Computed values

aluminum arsenide (AlAs), -0.5% (001) biaxial strain by GW (G0W0@PBE) => calculated band gap 2.05 eV [lab value: unstrained AlAs (zincblende, F-43m): band gap = 2.15 eV (300 K, indirect)]
monoclinic ordered Hf₀.₂₅Ti₀.₇₅O₂ (Cm), +1% (100) biaxial strain by PBEsol => hole effective mass mh* harmonically averaged over directions 1.361 mₑ, strain energy per atom 1.587 meV atom⁻¹, average in-plane normal stress (+ tensile, − compressive) 2.036 GPa
wurtzite BeTe (P6₃mc) by RPBE => calculated band gap 2.93 eV [lab value: BeTe (zincblende, F-43m): band gap = 2.7 eV]
monoclinic tantalum vanadium oxide (TaVO₅) (Pm) by GW (G0W0@PBE) => calculated band gap 2.30 eV
NbMoS4 (P-6m2), +1.5% uniaxial strain along [11-20], other dimensions held by rev-vdW-DF2 => density of states N(E) averaged over approximately EF ± 0.2 eV 0.451 states/eV per atom, strain energy per atom 2.607 meV atom⁻¹, σ_uniaxial (tensile > 0) 2.818 GPa
monoclinic scandium gallium aluminum oxide (Sc₂GaAlO₆) (Cm) by SevenNet-l3i5+D3(BJ) (machine-learned potential) => E_f -2.97 eV/atom
rhombohedral ordered In₁.₅Al₀.₅O₃ (R3) by PBE => electron effective mass m* 0.19 mₑ
hexagonal titanium nitride (TiN) (P6₃/mmc), -1% [112̄0] uniaxial strain by BLYP => density of states N(E) averaged over approximately EF ± 0.2 eV 0.553 states/eV per atom
zinc blende Si₀.₅Ge₀.₅ by LDA => calculated band gap 0.49 eV [lab value: Si0.5Ge0.5 (alloy, amorphous): optical gap = 1.45 eV (film, hydrogenated a-Si,Ge:H, about 50 at.% Ge, glow discharge, Tauc plot)]
CuBrCl, sheet by r2SCAN => net magnetization 0.33 μB/atom
hexagonal intermetallic Fe₇Ru (P6̄m2), at a pressure of 16 GPa by r2SCAN => mean atomic volume 9.9 Å³/atom
O₂Ti-II (Pbcn) by GW (G0W0@PBE) => calculated band gap 4.09 eV [lab value: O2Ti (Pbcn): band gap = 3.18 eV (powder, nanostructure, valence-loss EELS and UV-VIS diffuse reflectance)]
hexagonal gadolinium palladium arsenide (GdPd₆As₄) (P6̄m2) by PBE+U => lattice parameter a 7.403 Å, lattice constant c 4.026 Å
CuIn5O8 (F-43m) by PBEsol (remark: doubtful: it includes the strain energy of another functional's geometry) => E_f -1.44 eV/atom
rock salt CTi by PBEsol => density of states N(E) averaged over approximately EF ± 0.2 eV 0.150 states/eV per atom
trigonal barium strontium tin oxide (Ba₂SrSn₃O₉) (P3̄m1) by PBEsol (remark: doubtful) => hole effective mass mh* harmonically averaged over directions 1.002 mₑ